DFT results

Na<sub>2</sub>Be(CO<sub>3</sub>)<sub>2</sub> (C2/c) | r2SCAN+rVV10 | volume: 10.8 Å³/atom
ordered Hg<sub>0.5</sub>Cd<sub>0.5</sub>O (R-3m) | DFT-PBEsol | volume: 16.2 Å³/atom; vs measured: Hg0.5Cd0.5O (C2/m): volume = 15.04 Å³/atom (diffraction)
NaAgCrF<sub>6</sub> (sodium silver chromium fluoride) (C2/c) | r2SCAN+U | volume: 13.1 Å³/atom
As<sub>4</sub>O<sub>4</sub>Cl<sub>12</sub> (I-4) | r2SCAN+D4 | volume: 23.0 Å³/atom
LaNiAsN (P4/nmm) | DFT (r2SCAN) | volume: 18.4 Å³/atom
Rb<sub>3</sub>CrO(CO<sub>3</sub>)<sub>2</sub> (P2/m) | r2SCAN+U | volume: 16.7 Å³/atom
Fe<sub>7</sub>O<sub>8</sub> (iron oxide) (Immm) | r2SCAN+U | volume: 10.5 Å³/atom
KPdF<sub>6</sub> (potassium palladium fluoride) (R-3) | DFT (r2SCAN) | volume: 14.0 Å³/atom
Ni3Tl2S2 (P63mc) | DFT (r2SCAN) | volume: 20.4 Å³/atom
BiCdSe2Br (C2/m) | r2SCAN+rVV10 | volume: 27.2 Å³/atom; vs measured: BiCdSe2Br (Pnma): volume = 27.14 Å³/atom (293 K, diffraction)
Rh<sub>3</sub>Te<sub>2</sub> (rhodium telluride) (Cmcm) | DFT-PBE | volume: 18.4 Å³/atom; vs measured: volume = 17.70 Å³/atom (diffraction)
Co3InSn2 (P6/mmm) | DFT (r2SCAN) | volume: 17.2 Å³/atom
KCa<sub>2</sub>Mg<sub>2</sub>As<sub>3</sub> (potassium calcium magnesium arsenide) (R-3m) | r2SCAN+rVV10 | volume: 26.0 Å³/atom
EuZrS3 (Pnma) | DFT (r2SCAN) | volume: 22.2 Å³/atom; vs measured: volume = 22.28 Å³/atom (296 K, diffraction)
CsCoScTe<sub>3</sub> (cesium cobalt scandium telluride) (Cmcm) | DFT (r2SCAN) | volume: 33.9 Å³/atom
Ag2InGaS4 (I-4) | r2SCANh | volume: 23.0 Å³/atom